Computed values

Q: What does PET-OMat-S (machine-learned potential) give for orthorhombic TaNbAsP (Imm2) (+1.5% biaxial strain in the (010) plane)?
A: The mean atomic volume is 17 Å3/atom.

Task: estimate the DFT (LDA) result for rhombohedral Al2CS (R3m) (-1% uniaxial strain along [11-20]).
Answer: mean atomic volume 15 Å3/atom

Q: What does DFT (LDA) give for tetragonal Ca2TiSnO6 (P4/mmm)?
A: The mean atomic volume is 12 Å3/atom.

Task: estimate the DFT-PBEsol result for α-Si3N4 (P31c) (+1% biaxial strain in the (0001) plane).
Answer: mean atomic volume 11 Å3/atom
In the lab, unstrained Si3N4 (P31c) shows a volume of 10.49 Å³/atom (diffraction).

Task: estimate the DFT (r2SCAN) result for tetragonal Pb2ZrTiO6 (P4/mmm).
Answer: mean atomic volume 13 Å3/atom

Q: What does DFT-PBE give for Gd2O2Se (P-3m1) (-3.6% uniaxial strain along [0001])?
A: The mean atomic volume is 18 Å3/atom.
As measured, unstrained Gd2O2Se (P-3m1) has a volume of 17.81 Å³/atom (diffraction).

Task: estimate the DFT-PBEsol result for monoclinic Nb3IrSi4 (Pm).
Answer: mean atomic volume 15 Å3/atom

Task: estimate the PET-OMAD-S (machine-learned potential) result for orthorhombic W2SeO9 (Cmmm).
Answer: mean atomic volume 14 Å3/atom